First-principles data

HSE12 gives Zr4SiC2P(11-20) [P-6m2, No. 187] (6.7 Å thick layer) a calculated E_g of 0.00 eV. GGA-PBEsol predicts that Sr4CaCdN2Bi2 [P4/mmm, No. 123] has a calculated E_g of 0.00 eV. HSE06 gives ordered AgCl0.5Br0.5(100) [Fmm2, No. 42] (11.2 Å thick layer) a calculated E_g of 3.02 eV. LDA predicts that CdHg3S2Se2 [Amm2] has a calculated E_g of 0.00 eV. HSE06 predicts that Ca3SnSe4 [P4/mmm, No. 123] has a calculated E_g of 0.71 eV. r²SCAN predicts that Sc2GeSe [P4/mmm] has a calculated E_g of 0.00 eV. MS-PBEl gives Zr2Nb2C3(001) [C2/m, No. 12] (16.0 Å thick layer) a calculated E_g of 0.00 eV. HSE06 predicts that MgCd2Hg2S5 [I-4m2, No. 119] has a calculated E_g of 1.70 eV. HSE06 predicts that silver arsenate [R3c, No. 161] has a calculated E_g of 1.39 eV. When Ag3AsO4 (P-43n) is measured, the optical gap is 1.55 eV (from a Tauc plot for direct transitions, at an unstated temperature, by diffuse reflectance, on a powder). GGA-PBEsol predicts that the (100) surface of ZrTaSi [P4/nmm] (5.7 Å film) has a calculated E_g of 0.00 eV. GGA-PBEsol predicts that TiPd3(100) [I4/mmm, No. 139] (9.7 Å thick layer) has a calculated E_g of 0.00 eV. HSE06 gives a film, in (11-20) orientation, of NbPtCu (roughly 9 Å in thickness, outermost Cu sites occupied by Mn) a calculated E_g of 0.00 eV.